DFT results

r²SCAN predicts that an indium substitutional on tungsten in a sheet of WSe2 (tungsten selenide) (sublattice concentration 1/12) has a total spin moment per cell of 3 μB and a maximum site-projected spin moment of 0.345 μB.
optPBE-vdW gives monoclinic Mn-Pd-Pt-Ni compound Mn4PdPtNi6 (space group No. 12) a magnetization M of 1.5 μB per atom.
GGA-PBEsol predicts that tetragonal NbGeAs (100) (space group No. 129) (film 10.7 angstroms in thickness) has a near-Fermi-level density of states (DOS, window half-width ≈ 0.2 eV) of 0.556 states/eV per atom.
HSE gives a (010)-oriented surface of monoclinic NiWO4 (nickel tungsten oxide) (space group No. 14) (film 7.0 angstroms in thickness) a calculated band gap of 2.9 eV. In experiments on bulk NiWO4 (wolframite, P2/c), the band gap is 2.97 eV.
r²SCAN predicts that orthorhombic Sr-Ga-Al compound SrGa2Al (001) (space group No. 62) (film 5.7 angstroms in thickness) has a near-Fermi-level density of states (DOS, window half-width ≈ 0.2 eV) of 0.387 states/eV per atom.
AM05 predicts that orthorhombic UWB4 (uranium tungsten boride) (space group No. 65) has a near-Fermi-level density of states (DOS, window half-width ≈ 0.4 eV) of 0.803 states/eV per atom and a spin polarisation near the Fermi level of 8.68 %.
r²SCAN gives hexagonal Y-Cu-Al compound Y3CuAl5 (10-10) (space group No. 189) (film 18.1 angstroms in thickness) an E_vac − EF of 3.3 eV.
HSE predicts that the (001) surface of Ta5Nb2 (space group I4/mmm) (11.5 Å film) has an E_vac − EF of 3.6 eV.
r²SCAN gives the (11-20) surface of SrLaIr2Ga2 (space group P-3m1) (6.4 Å film) an E_vac − EF of 3.3 eV.
WC gives a neutral nitrogen self-interstitial in orthorhombic TiNbW2N4 (titanium niobium tungsten nitride) (space group No. 38) (24-atom supercell, elemental reference states) (remark: doubtful: it includes the strain energy of another functional's geometry) a formation enthalpy of 3.6 eV.
GGA-PBEsol predicts that CoNiAgSb4 (space group C2/m) has a D_calc of 8.450 g cm⁻³, an average nearest-neighbor distance ⟨dNN⟩ of 2.629 Å, a cell length a of 18.23 Å, a unit-cell parameter b of 4.230 Å, a cell length c of 7.327 Å and an interaxial angle β in the conventional cell of 97.65 degrees.
HSE predicts that a neutral copper-on-tin antisite (site 1 of 2) in monoclinic CuGaSn3O8 (copper gallium tin oxide) (space group No. 8) (26-atom supercell, elemental reference states) (remark: doubtful: it includes the strain energy of another functional's geometry) has a formation enthalpy of 4.4 eV.
HSE predicts that monoclinic K3ScF6 (potassium scandium fluoride) (space group No. 12) has a volume of 18 Å³ per atom.
r2SCAN+rVV10 predicts that Ti4Cu2O (space group Fd-3m) has a near-Fermi-level density of states (DOS, window half-width ≈ 0.4 eV) of 0.624 states/eV per atom, a spin polarisation near the Fermi level of -20.98 % and a maximum site-projected spin moment of 0.412 μB.
PET-OMat-S (machine-learned potential) predicts that a neutral vacancy on the carbon sublattice in orthorhombic Sc3CAs (space group No. 63) (30-atom supercell, elemental reference states) has a formation enthalpy of 1.5 eV.
HISS+SOC gives cubic Cs2RbAsF6 (110) (space group No. 225) (film 10.0 angstroms in thickness) a calculated band gap of 5.2 eV.
r²SCAN predicts that the (10-10) surface of Sc2Co3Si (space group P63/mmc) (8.6 Å film) (remark: doubtful: it includes the strain energy of another functional's geometry) has a specific surface energy of 2.1 J m⁻².
SevenNet-l3i5 (machine-learned potential) gives trigonal Rb2RhF6 (rubidium rhodium fluoride) (space group No. 164) a volume of 18 Å³ per atom.
PBEsol+D3(BJ) predicts that the (110) surface of SrSiAs2 (space group I-42d) (7.5 Å film) (remark: doubtful: it includes the strain energy of another functional's geometry) has a specific surface energy of 0.9 J m⁻².
GW (G₀W₀@PBEsol) gives a tungsten substitutional on molybdenum in tetragonal La2MoO6 (lanthanum molybdenum oxide) (space group No. 142) (sublattice concentration 1/4) a calculated largest spacing between adjacent energy levels near the Fermi level of 4.646 eV and a calculated E_LUMO − E_HOMO of 4.646 eV. Experimentally, La2MoO6 (I41/acd) has an optical gap of 3.65 eV (at an unstated temperature, by reflection spectroscopy, on a powder).
r²SCAN predicts that the (110) surface of HfMoSi4 (space group P4/mmm) (4.5 Å film) has a specific surface energy of 1.8 J m⁻².
rVV10 gives Sb substituting for Nb (site 2 of 3) in Nb3WSeTe7 (space group Cm) (1 in 9) a near-Fermi-level density of states (DOS, window half-width ≈ 0.4 eV) of 0.639 states/eV per atom.
HSE gives rhombohedral CuGeAsSe (11-20) (space group No. 160) (film 3.9 angstroms in thickness) a calculated band gap of 1.7 eV.
HSE gives monoclinic Ca6O5F (010) (space group No. 12) (film 15.2 angstroms in thickness) a near-Fermi-level density of states (DOS, window half-width ≈ 0.2 eV) of 0.091 states/eV per atom.
r²SCAN gives a sheet of TaWS3Se a near-Fermi-level density of states (DOS, window half-width ≈ 0.4 eV) of 0.379 states/eV per atom.
r²SCAN predicts that a (10-10)-cut slab of RuB (ruthenium boride) (≈12-Å-thick layer) has a near-Fermi-level density of states (DOS, window half-width ≈ 0.2 eV) of 0.361 states/eV per atom.
HSE03 predicts that a neutral vacancy on the arsenic sublattice in tetragonal SrRu2GeAs (space group No. 107) (25-atom host supercell) has a near-Fermi-level density of states (DOS, window half-width ≈ 0.4 eV) of 0.384 states/eV per atom.
sX-LDA gives a (11-20)-oriented surface of trigonal CsKNa2Te2 (cesium potassium sodium telluride) (space group No. 164) (film 10.7 angstroms in thickness) a calculated direct band gap of 2.003 eV.
rev-vdW-DF2 gives a neutral ruthenium-on-rhodium antisite in tetragonal Ru-Rh-Ga compound RuRh2Ga3 (space group No. 123) (24-atom supercell, elemental reference states) (remark: doubtful: it includes the strain energy of another functional's geometry) a formation enthalpy of 0.8 eV.
optB88-vdW predicts that the (0001) surface of Pd3AuSb8 (space group R-3) (7.5 Å film) (remark: doubtful: it includes the strain energy of another functional's geometry) has a specific surface energy of 1.0 J m⁻².
r2SCAN+rVV10 predicts that a nanosheet of trigonal MnS2O6F2 (space group No. 147) (1-layer slab) (remark: doubtful) has a me* of 8.14 m_0.
r2SCAN+SOC gives orthorhombic Ta-Mo compound Ta3Mo (space group No. 74) a near-Fermi-level density of states (DOS, window half-width ≈ 0.2 eV) of 1.004 states/eV per atom.